Task: estimate the GGA-PBEsol result for Zn2HgMg2Se5 (I-4m2, tetragonal) (at 2 GPa) (remark: doubtful).
Answer: mean electronic relative permittivity 6.962 and long-wavelength refractive index (mean over directions) 2.639

Q: What does PBEsol+U+D3(BJ)-ATM give for VSbO5 (P4/nmm) (remark: doubtful: it relaxed to a cell whose proportions differ from the given one's by over 8%)?
A: The hole mass (harmonic mean over directions) is 1.627 m_e, the shear modulus (Hill average) is 34.82 GPa, the Young's modulus (Hill average) is 89.06 GPa, the elastic constant C11 is 184.7 GPa and the elastic constant C12 is 101.2 GPa.

Q: What does r2SCAN+rVV10 give for MnNb4 (I4/m, tetragonal)?
A: The volume is 16.4 Å³ per atom.

Q: What does HISS give for InScLu (P4/nmm, tetragonal)?
A: The calculated band gap is 0.00 eV.

Task: estimate the GGA-PBEsol result for HgCdBeSe3 (P3m1, trigonal).
Answer: bulk modulus 56 GPa

Task: estimate the r²SCAN result for InPO2 (R-3m, rhombohedral).
Answer: density of states within about 0.2 eV of the Fermi level 0.162 states/eV per atom and mean Fermi velocity 9.765 10⁵ m/s

Q: What does r2SCANh give for MgCa2S3 (Immm, orthorhombic)?
A: The calculated smallest direct gap is 4.303 eV.

Task: estimate the GGA-PBEsol result for In3BN3P (P3m1, trigonal) (biaxially strained by +2% in the (11-20) plane).
Answer: volume 15.0 Å³ per atom

Q: What does GW (G₀W₀@HSE06) give for Ga2AlN3 (P3m1) (at 5 GPa)?
A: The calculated smallest direct gap is 4.400 eV.
When Ga2AlN3 (alloy, P63mc) is measured, the band gap is 4.09 eV (film, photoluminescence peak).

Q: What does LDA+SOC give for Ga4Mn (Im-3m, cubic)?
A: The calculated band gap is 0.00 eV.
When it is measured, the band gap is 0 eV (a metal, no gap).

Q: What does r²SCAN give for SnSrO3 (Imma, orthorhombic)?
A: The longest distance from Sr to its first shell of neighbours is 2.618 Å.

Q: What does WC give for MgZnO2 (R3m)?
A: The volume is 12.0 Å³ per atom.

Task: estimate the SevenNet-l3i5 (machine-learned potential) result for Sn5PbSe6 (C2/m, monoclinic).
Answer: lowest optical phonon at the zone centre (negative if imaginary) -44.35 cm⁻¹

Q: What does r²SCAN give for CdHe2HfF6 (Fm-3m, cubic)?
A: The mean electron mass is 0.80 electron masses.

Task: estimate the PET-OMAD-S (machine-learned potential) result for Mg4CdSeTe4 (I4/mmm, tetragonal) (at 4 GPa).
Answer: volume 23.4 Å³ per atom

Task: estimate the AM05 result for Ba5Sb2P2 (Cc, monoclinic) (remark: doubtful: it includes the strain energy of another functional's geometry).
Answer: energy of formation -1.00 eV per atom

Q: What does r2SCAN+D3(BJ) give for BiCsFr2H2F4 (I4/mmm, tetragonal)?
A: The lowest optical phonon at the zone centre (negative if imaginary) is -235.9 cm⁻¹, the mean electronic relative permittivity is 2.944, the long-wavelength refractive index (mean over directions) is 1.716 and the birefringence (extraordinary less ordinary index) is 0.265.

Q: What does r2SCAN+SOC give for WHfSi (Pnma, orthorhombic)?
A: The density of states within about 0.4 eV of the Fermi level is 0.353 states/eV per atom.

Q: What does MACE-MPA-0 (machine-learned potential) give for Hg2V (I4/mmm, tetragonal)?
A: The volume is 19.7 Å³ per atom.

Q: What does r2SCAN+rVV10 give for B2NAs (P-4m2, tetragonal)?
A: The volume is 9.5 Å³ per atom.

Task: estimate the r²SCAN result for VWNbO9 (P3m1, trigonal).
Answer: density of states within about 0.4 eV of the Fermi level 0.387 states/eV per atom, spin polarisation near the Fermi level -67.25 % and largest spin moment on one atom 0.283 μB

Q: What does r²SCAN give for Al2Ga4BAs7 (R3m, rhombohedral) (remark: without LO-TO splitting)?
A: The top optical phonon is 633 cm⁻¹.

Q: What does r²SCAN give for Sn2Ni3Au2 (R-3m, rhombohedral)?
A: The density of states within about 0.2 eV of the Fermi level is 0.444 states/eV per atom.

Q: What does GGA-PBEsol give for Ti2ZrY3N6 (C2/m, monoclinic)?
A: The longitudinal speed of sound in a polycrystal is 8.288 km/s, the transverse speed of sound in a polycrystal is 4.996 km/s and the elastic Debye temperature is 719.3 K.

Q: What does GGA-PBEsol give for Ni6TiHf (P-6m2, hexagonal)?
A: The lowest optical phonon at the zone centre (negative if imaginary) is 120.8 cm⁻¹, the resistivity from phonons at 300 K (in the basal plane) is 24.84 μΩ cm, the resistivity from phonons at 300 K (along c) is 17.32 μΩ cm, the electron-phonon coupling constant λ is 0.129 and the electrons' mean free path at 300 K is 39.95 nm.

Task: estimate the GGA-PBEsol result for CaBa2B2Se6 (C2/m, monoclinic).
Answer: volume 26.5 Å³ per atom

Task: estimate the PET-MAD-S 1.6 (machine-learned potential) result for CsLiHgSe2 (I-4m2).
Answer: bulk modulus 22 GPa

Task: estimate the r²SCAN result for HgRb2GeSe4 (I-42m, tetragonal) (-1.5% equibiaxial strain in (100), other strain components zero).
Answer: lowest optical phonon at the zone centre (negative if imaginary) 32.95 cm⁻¹, mean electronic relative permittivity 5.372 and long-wavelength refractive index (mean over directions) 2.318

Task: estimate the LDA result for Ca2SrSb2 (P-3m1, trigonal) (remark: doubtful: it includes the strain energy of another functional's geometry).
Answer: energy of formation -1.06 eV per atom

Task: estimate the HSE result for KCsC8N6 (Cm, monoclinic).
Answer: calculated band gap 5.11 eV

Q: What does SOGGA give for Hg2GeSiAs4 (I-4, tetragonal) (ε_[001] = -2%, uniaxial) (remark: without LO-TO splitting)?
A: The top optical phonon is 373 cm⁻¹.

Q: What does HSE give for ScCuSiTe4 (I-4, tetragonal)?
A: The volume is 32.8 Å³ per atom.